Calculated properties

[r²SCAN] InAl5N6 [#8], +2.4% biaxial strain in the (100) plane: mean atomic volume = 12 A^3/atom
[PBEsol] NaSbSeTe [#160]: mean atomic volume = 28 A^3/atom
[PBE] Ta3Nb2VN6 [#143], +2.4% biaxial strain in the (0001) plane: mean atomic volume = 12 A^3/atom
[PBE] Mg2GeTiO6 [Cc], on the lattice of Mg2GeSiO6: hole effective mass (harmonic mean over directions) = 3.232 mₑ
[PET-OMAD-S (machine-learned potential)] Hf3Ti3C4 [P3m1], at 8 GPa: mean atomic volume = 13 A^3/atom
[LDA] CuCoPtNi [Pmmm]: total magnetic moment per atom = 0.6 μ_B/atom
[LDA] TiNb2CN2 [#107]: density of states within about 0.2 eV of the Fermi energy = 0.413 states/eV per atom
[PBEsol] VSnSe4, atomically thin sheet, +1% uniaxial strain along a shortest lattice vector: total magnetic moment per atom = 0.1 μ_B/atom
[r²SCAN] SrAl2PbO6 [#121]: formation enthalpy = -2.6 eV/atom
[rev-vdW-DF2] PbZnSSe [#38]: volumetric mass density = 6.737 g/cc, avg. NN distance rNN = 2.635 Å, lattice constant a = 3.665 Å, unit cell dimension b = 3.664 Å, cell parameter along the c axis = 14.08 Å, avg. NN distance at the Zn site (5 neighbors) = 2.617 Å
[MACE-MPA-0 (machine-learned potential)] InGa3N2AsP [#8]: mean atomic volume = 18 A^3/atom
[LDA] dhcp Al [P63/mmc]: mean atomic volume = 16 A^3/atom; vs experimental value: Al (Fm-3m): volume = 16.60 Å³/atom (diffraction)
[revPBE] ordered In0.75Ga0.25P [#65]: calculated VBM–CBM gap = 0.0 eV; vs experimental value: In0.75Ga0.25P (P63mc): band gap = 1.6 eV (nanostructure, 10 K, photoluminescence assigned to band-to-band emission)
[PBEsol] CoZnO2 [Cm], -1.5% biaxial strain in the (001) plane: mean atomic volume = 11 A^3/atom
[PBEsol] ReMo3S8 [#187]: density of states within about 0.4 eV of the Fermi energy = 0.253 states/eV per atom
[PET-OMat-S+D3(BJ) (machine-learned potential)] scandium trichloride (ScCl3) [#148], +3% biaxial strain in the (0001) plane: mean atomic volume = 27 A^3/atom; vs experimental value: unstrained ScCl3 (R-3): volume = 26.11 Å³/atom (293 K, diffraction)
[MACE-MPA-0 (machine-learned potential)] ordered Cu2Sb0.5As0.5 [#99]: formation enthalpy = 0.0 eV/atom
[PBEsol] HfTi2SiO8 [#6], +1.5% uniaxial strain along [010]: mean atomic volume = 10 A^3/atom
[LDA] Cs2TaNbO6 [#225], at 2.5 GPa: lattice constant a = 8.109 Å, volumetric mass density = 7.917 g/cc, avg. NN distance rNN = 2.195 Å, avg. NN distance at the Cs site (12 neighbors) = 2.867 Å
[PET-MAD-S 1.6 (machine-learned potential)] Ta3TiC4 [#47], +3% uniaxial strain along [010]: mean atomic volume = 11 A^3/atom
[PBEsol] ScInGa2O6 [#146], +4.5% shear strain between [1-100] and [11-20]: avg. NN distance rNN = 1.964 Å, minimum first-shell distance around In = 2.097 Å, maximum first-shell bond length around indium = 2.276 Å
[PBE+D3(BJ)] AgGaTe2 [Aem2]: mean atomic volume = 31 A^3/atom; vs experimental value: AgGaTe2 (I-42d): volume = 29.51 Å³/atom (diffraction)
[PET-OMat-S (machine-learned potential)] NbP [F-43m]: energy relative to the I41md phase = 917.6 meV/atom
[HSE06@PBE] K3CO3F [R-3c], +1% biaxial strain in the (10-10) plane: calculated minimum direct energy gap = 5.588 eV